First-principles data

crystal	space group	functional	remark	formation energy [eV per atom]	experimental value
HfTa3O8	C2/m	r2SCAN	-	-3.04	-
NiTi2S4	C2/m, No. 12	PBE	-	-1.15	-
InB2N2P	P3m1	PBE	-	0.10	-
Co3IrSi4	R3, No. 146	PBE	-	-0.59	-
Ca2ScPO6	I4/m, No. 87	PBEsol	-	-3.01	-
MgCd2ZnSe4	P3m1, No. 156	MACE-MPA-0+D3(BJ) (machine-learned potential)	-	-0.76	-
Pb6Hg2S3Se5	Pm, No. 6	PET-OMAD-S (machine-learned potential)	-	-0.43	-
TiCoCuAl	Pmmm, No. 47	MACE-MPA-0 (machine-learned potential)	-	-0.34	-
MnFePt6	P4/mmm	SCAN	doubtful: it includes the strain energy of another functional's geometry	-0.49	-
YMg2	P63/mmc, No. 194	LDA	-	-0.08	formation enthalpy -36.01 kJ/mol, or -0.1244 eV/atom (calorimetry)
Ba4CaZr5O15	Cmmm	BLYP	doubtful: it includes the strain energy of another functional's geometry	-3.51	-
Cd3MnFeO5	Cm, No. 8	PBE+U	-	-1.48	-
ZrWTe8	P422, No. 89	SCAN	doubtful: it includes the strain energy of another functional's geometry	-0.28	-
Sn3SSe5	P3m1, No. 156	PBEsol	doubtful: it includes the strain energy of another functional's geometry	-0.32	-
PtTa2P3F3	Cm	PBE+D3(BJ)	-	-1.17	-
Mg2NF	P-3m1, No. 164	PBE	-	-1.56	-
Ge3TiO8	Cmmm, No. 65	RPBE	-	-1.29	-
ordered W0.75Mo0.25	R-3m, No. 166	PBEsol	-	0.00	-
BNT	R3, No. 146	r2SCAN	-	-2.64	-
AgAsSe2	R-3m, No. 166	LDA	-	-0.05	AgAsSe2 (phase not stated): formation enthalpy -54.4 kJ/mol (298 K, EMF)
CuNiSn2	P-3m1, No. 164	PBE	-	-0.15	-
KBiZr2O6	P4/mmm, No. 123	SCAN	doubtful: it includes the strain energy of another functional's geometry	-2.79	-
GeSb2S4	I-4m2, No. 119	LAK	-	-0.10	-
xenotime yttrium(III) phosphate	I41/amd, No. 141	r2SCAN	doubtful: it includes the strain energy of another functional's geometry	-3.36	-
Ti3Mo3Co7	R3m, No. 160	LDA	-	-0.31	-
Ba2OCl2	Cmmm, No. 65	SevenNet-0+D3(BJ) (machine-learned potential)	-	-2.68	-
SrCr2P2	Cccm	PBE	-	-0.29	-
barium indium tantalate	P4/mmm, No. 123	PBE	doubtful: it includes the strain energy of another functional's geometry	-2.78	-
La2TiFeO6	P4/mmm	PBEsol	doubtful: it includes the strain energy of another functional's geometry	-2.91	-
Ga2InBN4	P-6m2, No. 187	RPBE	doubtful: it includes the strain energy of another functional's geometry	0.57	-
KLaTi2O6	P4/mmm	MACE-MPA-0 (machine-learned potential)	-	-3.19	-
Li4YNbN4	P2/m, No. 10	PET-OMat-S (machine-learned potential)	-	-0.97	-